Calculated properties

Crystal & Space group & System & Method & Remark & Result & expt. \\
\hline
orthorhombic holmium cobaltite & - & - & r²SCAN & - & unit cell dimension a 5.410 Å; b-axis length 7.334 Å; lattice parameter c 5.100 Å & a = 5.416, b = 7.375, c = 5.144 Å (diffraction, on the paper's own axes) \\
CoTa2O6 & P42/mnm & - & BLYP & of the electrons alone, at long wavelengths & optical refractive index 2.56; birefringence δ 0.0812 & - \\
calcite-type GaBO3 & R-3c & on the r2SCAN structure & r2SCAN with independent particles and HSE06's gap, where absorption reaches 1 per μm & - & calculated optical gap 6.28 eV & - \\
rock-salt sodium bromide & - & - & rVV10 & without LO-TO splitting & top zone-centre optical mode 141 cm-1 & NaBr (Fm-3m): highest zone-centre phonon = 135 cm⁻¹ (film, far-infrared transmission) \\